Calculations on ZnAu2GeS2Se2 [C2] with DFT (r2SCAN) yield a mean distance between the zinc site and the 4 closest atoms of 2.426 angstrom. Calculations on WRh [P4/mmm] with PET-OMAD-S (machine-learned potential) yield an average volume per atom of 14 A^3/atom. Calculations on Al2Sn2Si2O11 [P-1] with SCAN+rVV10 yield an E_form of -2.6 eV per atom. With DFT (r2SCAN), we obtain for PbFCl-type lanthanum fluoroselenide a c13 of 69.03 GPa, a c33 of 119.1 GPa, a c44 of 44.97 GPa, a Poisson's ratio (Voigt–Reuss–Hill average) of 0.300, a longitudinal acoustic velocity (polycrystalline average) of 4.791 km s⁻¹ and a vt (polycrystal) of 2.562 km s⁻¹. Calculations on ordered YW0.5Mo0.5 [P4mm] with DFT-PBEsol yield a Debye temperature from elastic constants of 263.1 K. With DFT-PBEsol, we obtain for coloradoite (mercury(II) telluride) (remark: without LO-TO splitting) a highest phonon wavenumber at q = 0 (without LO–TO splitting) of 109 cm⁻¹. Experiment gives HgTe (zinc blende, F-43m) a highest zone-centre phonon of 116 cm⁻¹ (film, 1.5 K, resonant Raman scattering). With MACE-MPA-0 (machine-learned potential), we obtain for MnNi5 [Cmmm] (+2.25% shear strain between [100] and [010]) a wavenumber of the lowest-lying optical phonon at the Brillouin zone centre (negative if imaginary) of 159.1 cm⁻¹. With DFT (r2SCAN), we obtain for Pb2BO3Br [P321] an E_form of -1.8 eV per atom.